Simulation summary

ScYO3 (R3c), -1.5% uniaxial strain along [0001] by PET-MAD-S 1.6 (machine-learned potential) => cell volume per atom 12.7 Å^3/atom
CdMnSSe (No. 8), -1.5% biaxial strain in the (001) plane, other dimensions held by optB88-vdW => net magnetization 1.25 μ_B/atom
ZrTiTe4, sheet, +0.75% biaxial strain in its plane by MACE-MPA-0 (machine-learned potential) => energy relative to the unstrained structure 0.807 meV/atom, average in-plane stress σ_2D (+ tensile, − compressive) 0.386 N/m
Co3NiGeSi3 (No. 146), -2% biaxial strain in the (0001) plane by PBEsol => perpendicular strain ε_⊥ along the (0001) normal 1.719 %
Ca2TiCrO6 (No. 123), at 12 GPa by PBEsol => net magnetization 0.20 μ_B/atom
Ga4Sb3P (No. 215) by PBEsol => ρ 5.343 g/cm^3, average nearest-neighbor distance 2.502 Å, lattice parameter along the a axis 5.942 Å, average Ga-site bond length (4 nearest neighbors) 2.576 Å
WS2 (No. 194), +3% biaxial strain in the (0001) plane by GW (G0W0@LDA) => calculated energy band gap 1.13 eV [measured: unstrained WS2 (2H, P63/mmc): band gap 1.35 eV (single crystal, 300 K, indirect, optical absorption)]
half-Heusler LiMgBi by r2SCAN (remark: without LO-TO splitting) => highest-frequency Γ mode without LO–TO splitting 262 cm^-1
CrNi6Al (No. 123) by MACE-MPA-0 (machine-learned potential) => frequency of the lowest Γ-point optical mode (negative values denote imaginary frequencies) 136.7 cm^-1
BaSn3O4, sheet by HSE06@PBE (remark: doubtful) => VBM depth below vacuum 5.81 eV
LaIrGe3 (No. 107), -1% biaxial strain in the (001) plane by MACE-MPA-0 (machine-learned potential) => energy relative to the unstrained structure 2.633 meV/atom, ⟨σ_∥⟩ (tension positive) -2.096 GPa
MoCr3O8 (No. 10), -2.4% uniaxial strain along [001] by LAK => net magnetization 0.62 μ_B/atom
SnGeSe2 (No. 166), +1% biaxial strain in the (0001) plane by PET-OMAD-S (machine-learned potential) => cell volume per atom 23.9 Å^3/atom
In2SbBr, 2D sheet by vdW-DF-C09 => electron effective mass 0.36 m₀
Ni7Al2Ga2 (No. 187), -2% biaxial strain in the (0001) plane by PBE => perpendicular strain ε_⊥ along the (0001) normal 1.046 %
Ta4Nb3C7 (No. 166), -1.5% biaxial strain in the (0001) plane by PET-MAD-S 1.6 (machine-learned potential) => energy relative to the unstrained structure 5.373 meV/atom, ⟨σ_∥⟩ (tension positive) -5.298 GPa
GeV4C4Sn (No. 156) by PBEsol => cell volume per atom 13.2 Å^3/atom
Ru2CoNiPt4 (No. 166) by WC => DOS within ~0.2 eV of E_F 1.517 states/eV per atom, spin polarization around the Fermi energy -14.40 %, largest atomic spin magnetic moment 1.651 Bohr magnetons
HfMoSi (No. 62) by SevenNet-l3i5 (machine-learned potential) => cell volume per atom 16.7 Å^3/atom
antiperovskite Co4N by PBEsol => net magnetization 1.23 μ_B/atom
Ga3AlN4 (No. 38) by PBEsol => cell volume per atom 11.1 Å^3/atom
baddeleyite (ZrO2), +1.5% biaxial strain in the (001) plane by PET-OMAD-S (machine-learned potential) => cell volume per atom 11.8 Å^3/atom [measured: unstrained ZrO2 (P21/c): volume 11.88 Å³/atom (diffraction)]
MgCu2TiTe4 (No. 82) by PET-MAD-S 1.6 (machine-learned potential) => Voigt–Reuss–Hill shear modulus 11.02 GPa, Young's modulus (Voigt–Reuss–Hill average) 30.80 GPa, C11 60.52 GPa, C12 46.03 GPa, C13 45.64 GPa, C33 56.99 GPa
GdGa3O6 (R3) by SevenNet-l3i5 (machine-learned potential) => C44 53.48 GPa, Poisson's ratio (Voigt–Reuss–Hill average) 0.330, speed of sound (longitudinal, polycrystalline) 5.808 km/s, speed of sound (shear waves, polycrystal) 2.924 km/s, Debye temperature derived from elastic moduli 436.2 K